* BaMg3Al2Nb2O12 [I4mm]: SevenNet-l3i5 (machine-learned potential) V/N 13.7 A^3/atom
* Au4InSb [F-43m]: MACE-MPA-0 (machine-learned potential) V/N 21.3 A^3/atom
* ordered Hf0.5Ti0.5WO4 [P2/m], (001)-plane biaxial strain: -1.2%: DFT (PBEsol) V/N 11.2 A^3/atom
* ordered Nb0.5Ta0.5SSe [P3m1], (0001)-plane biaxial strain: +3%: rev-vdW-DF2 V/N 21.8 A^3/atom
* ZrTaSiGe [Pmm2]: DFT (PBEsol) V/N 17.0 A^3/atom
* SiO2 [P6222]: DFT (PBE) V/N 14.0 A^3/atom [experiment: volume 13.23 Å³/atom (diffraction)]
* Ni3Al4 [C2/m], (100)-plane biaxial strain: +2.4%: DFT (PBEsol) V/N 14.1 A^3/atom
* rock salt ScN [Fm-3m]: DFT (PBE) V/N 11.5 A^3/atom [experiment: volume 10.94 Å³/atom (diffraction)]
* tetragonal SrRuO3 [I4/mcm]: MACE-MPA-0 (machine-learned potential) V/N 12.6 A^3/atom [experiment: SrRuO3 (Pnma): volume 12.08 Å³/atom (diffraction)]
* Al6N5P [P3m1], (0001)-plane biaxial strain: +1%: DFT (r2SCAN) V/N 11.9 A^3/atom
* LaNiC2 [Amm2]: DFT (PBEsol) V/N 13.5 A^3/atom
* Fe3Ni3Cd2C2 [P4mm]: DFT (PBE) V/N 11.7 A^3/atom
* MgAl [P4/mmm]: DFT (PBE) V/N 19.2 A^3/atom
* ScNi2 [Fd-3m], +0.5% biaxial strain in the (001) plane: DFT (PBE) V/N 13.8 A^3/atom [experiment: unstrained ScNi2 (Fd-3m): volume 13.84 Å³/atom (diffraction)]
* Ba2PdO3 [Immm], (001)-plane biaxial strain: -1.5%: DFT (PBEsol) V/N 16.9 A^3/atom [experiment: unstrained Ba2PdO3 (Immm): volume 17.39 Å³/atom (diffraction)]
* YAlO3 [R-3c]: DFT (LDA) V/N 9.7 A^3/atom [experiment: YAlO3 (P63/mmc): volume 12.34 Å³/atom (diffraction)]